Compound	Symmetry	Case	Theory	Remark	Computed electronic band gap [eV]	experiment
Hf-Fe-Ni compound Hf3Fe2Ni	P4/mmm	+1% [100] uniaxial strain	LAK	-	0.00	-
rhombohedral BaTiO3	R3m	at 10 GPa	SCAN0	-	4.40	BaTiO3 (tetragonal perovskite) at ambient pressure: band gap 3.2 eV (approximate value)
ordered Mg0.5Zn0.5S0.75Te0.25	Amm2	under uniaxial strain of -3.6% in the [010] direction, other dimensions fixed	HSE06	-	2.13	-
ordered SrMgPtSi1.5Ge0.5	C2	-	rev-vdW-DF2	-	0.00	-
aluminum tungsten oxide (Al2WO6)	P-31m	-	r2SCAN	-	2.82	-
Li2AcAlTeSe2S	P1	-	PBEsol	-	1.80	-
La3GeTe2	P-3m1	-	WC	-	0.00	-
AgCd2AlTe4	I-42m	at 4.5 GPa	Hartree-Fock	-	7.88	-
Lu3SeS2	P-3m1	-	HISS	-	0.00	-
lanthanum yttrium aluminum oxide (La2YAlO6)	R-3	-	HSE06	-	6.21	-
TaPdCu	P-6m2	on the lattice of TaNiCu	r2SCAN	-	0.00	-
indium oxide (In2O3)	Pbcn	-	r2SCAN	-	1.58	In2O3 (Ia-3): band gap 2.6 eV (298 K, indirect)
Au2CaGeSe2Te2	C2	-	PBEsol	doubtful: the cells may differ in a second way, such as a distortion that only some of them made, so their differences needn't come from the stated change	0.93	-
lanthanum silver antimonide (LaAgSb)	I4_1md	-	HISS	-	0.00	-
BaLaAuO4	I4mm	on the lattice of BaLaCuO4	HSE06	doubtful: it relaxed to a cell whose proportions differ from the given one's by over 8%	0.00	-
gallium antimonide (GaSb)	R-3m	-1% [0001] uniaxial strain	HSE06	-	0.55	unstrained GaSb (F-43m): band gap 0.67 eV (direct)
SiO2	I-4	-	LDA	-	5.56	SiO2 (phase not stated): band gap 9.0 eV (indirect)
ZrGeO4	I4_1/amd	-	B3LYP	-	6.53	-
w-BN	-	-1.2% [11-20] uniaxial strain	DD-r²SCANH	-	7.27	unstrained BN (hexagonal, P63/mmc): band gap 6.4 eV (approximate)
Cu2SiS3	Imm2	keeping the Cu2GeS3 lattice	HSEsol	-	1.06	unstrained Cu2SiS3 (phase not stated): band gap 2.56 eV
PbCdS2	Pmn21	at 1 GPa	HSE06	-	0.93	-
cesium mercury fluoride (Cs2HgF5)	P4/mmm	-	AM05	-	0.00	-
gallium aluminum nitride (GaAl2N3)	P6_3mc	-	M06-SX	-	5.00	GaAl2N3 (alloy, P63mc): band gap 4.87 eV (film, optical transmittance and reflectance)
BaZnGa2Al	I-4m2	-	optB88-vdW	-	0.00	-